First-principles data

trigonal Sc2S3 (space group P-3m1, #164), two-dimensional structure, 1-layer slab / DFT-LDA / effective mass of electrons: 0.85 m_0
rhombohedral Zn2In2S5 (space group R3m, #160), two-dimensional structure, N = 2 layers / vdW-DF-cx / cleaving energy: 0.93 J m⁻²
monoclinic Ba2ZnO3 (space group C2/c, #15) / hybrid DFT (HSE06) / cell parameter a: 5.892 Å / unit-cell edge length b: 11.37 Å / lattice parameter c: 12.53 Å / interaxial angle β in the conventional cell: 93.28 deg [experiment: a = 5.833, b = 11.376, c = 12.585 Å (cell quoted from Z. Anorg. Allg. Chem. 612, on the paper's own axes)]
tetragonal TiRh5Ga4 (space group P4/mmm, #123) / PET-OMAD-S (machine-learned potential) / B0: 192 GPa
orthorhombic FeZn2 (space group Cmcm, #63) / DFT (PBEsol) / average DOS within approximately ±0.2 eV of the Fermi level: 0.405 states/eV per atom / DOS spin polarization near EF: -20.20 % / largest atomic spin magnetic moment: 2.272 μ_B
monoclinic LuIn8As9 (space group Cm, #8), closely spaced dopants / r²SCAN+SOC (remark: doubtful: it includes the strain energy of another functional's geometry) / energy change ΔE on forming the pair from isolated defects: -0.025 eV
trigonal Zr3MoRh2 (space group P-3m1, #164), point defect Au_Rh (site 1 of 3), substitution level 1/12 / SevenNet-l3i5 (machine-learned potential) / ΔE_sub: 0.77 eV
monoclinic KAs2 (space group C2/m, #12) / MACE-MPA-0 (machine-learned potential) (remark: without LO-TO splitting) / top zone-centre optical mode: 233 cm-1
rhombohedral Ti2AgAl3 (space group R-3m, #166), point defect V_Ag×, 24-site supercell / DFT (PBEsol) / average DOS within approximately ±0.4 eV of the Fermi level: 0.790 states/eV per atom / DOS spin polarization near EF: -16.91 %
(010)-oriented monoclinic RbAuSeS2 surface (space group C2/c, #15), slab thickness = 12.4 Å / DFT (PBEsol) / specific surface energy: 0.09 J m⁻²
(010)-oriented monoclinic Co4PdNi3 surface (space group C2/m, #12), slab thickness = 5.0 Å / DFT (r2SCAN) / WF: 4.43 eV
21R-SiC (space group R3m) / DFT (r2SCAN) / cell parameter a: 3.078 Å / lattice parameter c: 52.85 Å [experiment: a = 3.08, c = 52.89 Å (21R)]